Computed values

Compound  Symmetry  Case  Functional  Remark  Volume per atom [Å³ per atom]  measured
Al2Se5  I4/m  -  LDA  -  22.8  -
Nb4W  R-3m  -  PET-OMat-S (machine-learned potential)  -  17.8  -
Pd2PtAg  P4/mmm  -  N12  -  15.4  -
InSiS3  P-31m  +1% biaxial strain parallel to (0001)  PET-MAD-S 1.6+D3(BJ) (machine-learned potential)  -  21.9  -
In2Ga2P2SbAs  P2  -  r²SCAN  -  25.7  -
Sb3Al3N2As4  P3m1  -  MACE-MPA-0 (machine-learned potential)  -  23.6  -
BaB2HfO6  R-3c  -  GGA-PBEsol  -  12.9  BaB2HfO6 (R3c): volume 13.00 Å³/atom (295 K, diffraction)
nickel monosilicide  Immm  -  HISS  doubtful: it relaxed to a cell whose proportions differ from the given one's by over 8%  11.7  NiSi (Pnma): volume 12.10 Å³/atom (diffraction)
ordered NaBr0.5Cl0.5  P4/nmm  (2+2) SL  AM05  -  25.3  -
rhombohedral aluminum carbide  R-3m  -1.5% biaxial strain parallel to (11-20)  PET-OMAD-S (machine-learned potential)  -  11.2  unstrained Al4C3 (R-3m): volume 11.42 Å³/atom (diffraction)
V3Mo2  R-3m  -  LDA  -  13.5  -
RbAuS  P-6m2  -  SCAN+rVV10  -  25.9  RbAuS (Cmcm): volume 29.63 Å³/atom (diffraction)